Calculated properties

With HSE06@PBE, we obtain for Ga2AlP3 in P63mc a calculated band gap of 2.15 eV. With PET-MAD-S 1.6 (machine-learned potential), we obtain for Ta3WC4 in C2/c, no. 15 a bulk modulus of 279 GPa. Calculations on Cu2SiO4 in I41/amd (+1.5% uniaxial strain along [001], other dimensions held) with PBEsol yield a magnetic moment of 0.26 μB/atom. Calculations on Ba2ScTaO6 in Pmm2 with PBE yield an electron effective mass of 0.49 m_e. Calculations on Zr2N2O in P21/m, no. 11 ((001) in-plane biaxial strain of +1.5%) with PBE yield a calculated band gap of 1.11 eV. Calculations on LiCuAg6O4 in C2 with MACE-MPA-0+D3(BJ) (machine-learned potential) yield a shear modulus (Hill average) of 20.13 GPa, a Young's modulus (Hill average) of 56.24 GPa, a Poisson's ratio (Hill average) of 0.397, a longitudinal speed of sound in a polycrystal of 3.920 km/s, a transverse speed of sound in a polycrystal of 1.618 km/s and an elastic Debye temperature of 225.8 K. With PBEsol, we obtain for IrMn in P4/mmm, no. 123 (under biaxial strain of +2.4% in the (001) plane, other dimensions fixed) a density of states within about 0.4 eV of the Fermi level of 1.054 states/eV per atom, a largest spin moment on one atom of 2.417 μB, an energy relative to the unstrained cell of 23.23 meV/atom and a mean in-plane stress, positive in tension of 11.77 GPa. Calculations on delta′-NbN with RPBE yield a density of states within about 0.2 eV of the Fermi level of 0.211 states/eV per atom, a mean Fermi velocity of 4.292 10⁵ m/s and an energy relative to the WC type structure of 30.00 meV/atom. With PBEsol, we obtain for ordered Mg0.625Cd0.375S in P-4, no. 81 (uniaxially strained by +1% along [100], zero transverse strain) an energy relative to the unstrained cell of 0.406 meV/atom and a uniaxial stress, positive in tension of 0.720 GPa. Calculations on VNbO4 in Imm2 with SevenNet-0 (machine-learned potential) (remark: doubtful: it relaxed to a cell whose proportions differ from the given one's by over 8%) yield a volume of 18.9 Å³/atom. With PBEsol, we obtain for ordered Sn0.5Si0.5C in P-4m2, no. 115 ((110) in-plane biaxial strain of -1.5%) an energy relative to the unstrained cell of 5.769 meV/atom and a mean in-plane stress, positive in tension of -4.813 GPa. Calculations on InBAsSb in Pm with LDA yield a density of states within about 0.2 eV of the Fermi level of 0.108 states/eV per atom. Calculations on BaMgFeH6 in F-43m, no. 216 with optB88-vdW yield a volume of 10.8 Å³/atom. Calculations on ZrGeO4 in I-4m2, no. 119 ((110) in-plane biaxial strain of +3%) with LDA yield an energy relative to the unstrained cell of 14.92 meV/atom and a mean in-plane stress, positive in tension of 6.558 GPa. With PBE, we obtain for Sn3Al in P-6m2, no. 187 a density of 6.274 g/cm³, a mean distance to the nearest neighbour of 3.123 Å, a lattice constant a of 3.378 Å, a lattice constant c of 10.26 Å and a mean distance from the Sn site to its 12 nearest neighbours of 3.333 Å. Calculations on rutile-type SiO2 with HSE06@PBE yield a calculated smallest direct gap of 7.152 eV. Experiment gives SiO2 (P42/mnm) an optical gap of 8.75 eV (single crystal, 290 K, optical absorption threshold).